DFT results

trigonal NdCu3S3 (space group #162) / r2SCAN / volume 18.3 Å³ per atom
tetragonal Rb24SrCd7I40 (space group #119) / HSEsol / theoretical band gap with spin-orbit coupling 3.41 eV / density 4.20 g/cm³ / energy above competing phases 30 meV/atom
cubic BeTe (space group #216) / TDDFT on the F centre (PBE0, in an embedded cluster) / mean energy of the F centre's absorption band by TDDFT 2.00 eV / photon energy of the lowest part of the F centre's band by TDDFT 2.00 eV / splitting of the F centre's band by TDDFT 0.00 eV
monoclinic Bi2InS4Cl (space group #12) / r2SCAN+rVV10 / shear modulus 28 GPa / Young's modulus 71 GPa
Mg2Ge3O8 (space group P4332) / DD-RSH-CAM with spin-orbit coupling / theoretical band gap 7.34 eV
monoclinic La6Ir3Te (space group #11) / r2SCAN+rVV10 / density 8.44 g/cm³ / energy above competing phases 4 meV/atom / cohesive energy 5.99 eV/atom / states at Fermi level 0.63 per eV per atom
tetragonal AgCuZnGeTe4 (space group #82) / r2SCAN+rVV10 / bulk modulus 53 GPa
wurtz-stannite Cu2ZnSiS4 / r2SCAN / bulk modulus 87 GPa
trigonal Ba3La2Ti2Nb2O15 (space group #164) / HSE06 / theoretical least direct gap 4.05 eV / theoretical band gap with spin-orbit coupling 4.02 eV
BiZrO4 (space group P-1) / r2SCAN / bulk modulus 125 GPa
tetragonal Mo4Al (space group #87) / r2SCAN / adsorption energy of H by r2SCAN -0.84 eV / adsorption energy of OH by r2SCAN -1.936 eV / adsorption energy of H less that of OH by r2SCAN 1.10 eV
CdGa4As4S (space group I-4) / HSE06 / theoretical least direct gap 1.22 eV / theoretical band gap with spin-orbit coupling 1.13 eV
cubic perovskite SrFeO3 (space group Pm-3m) / r2SCAN+U / magnetic moment 0.80 μB per atom; vs observed: saturation moment per atom 0.7 μB (in a saturating field, 4 K, pulsed-field magnetization along [111])
orthorhombic La3Zn4Ga4 (space group #71) / r2SCAN / theoretical band gap 0.00 eV
Y3MnNi8 (space group R3m), neutral Y vacancy / r2SCAN / change of the net moment by a vacancy 1.59 μB
Ta5Mo4Co (space group P4/mmm) / r2SCAN (remark: the magnetic order is undecided) / largest atomic moment 1.56 μB / magnetisation 0.09 T / size of the spin polarisation at Fermi level 20 % / lead of parallel spins over the best other order 0.0 meV per magnetic atom
triclinic ordered CaZr0.5Ti0.5SiO5 (space group #2) / HSE06 / theoretical band gap 5.08 eV
LuZr5Ge4 (space group P4/m) / r2SCAN (remark: the magnetic order is undecided) / magnetic moment 0.09 μB per atom
hexagonal Gd2PdAl3 (space group #194) / r2SCAN / magnetic moment 2.57 μB per atom
CeMnSi (space group P4/nmm) / r2SCAN / magnetic moment 0.00 μB per atom
tetragonal Ag2HgSnTe4(101) (space group #82) / the study of adsorption in HSE06+D4 (starting from r2SCAN+rVV10's structures) / adsorption energy of CO by HSE06+D4 -0.33 eV
Ba18Sr35PbO54 (space group P1) / HSE06 / theoretical band gap 3.33 eV
rhombohedral Sc3GaO6(21-34) (space group #148) / band alignment in G0W0 (on r2SCAN's bands) / ionisation energy by G0W0 7.61 eV / electron affinity by G0W0 at the most stable face 0.47 eV
beta-As2Te3 (space group #166), Ag_i / a hydrogen-like model (on r2SCAN+rVV10's band mass) (remark: a hydrogen-like estimate) / defect's donor level, below the conduction-band bottom 0.00 eV / defect's deepest level, from the nearer band edge 0.00 eV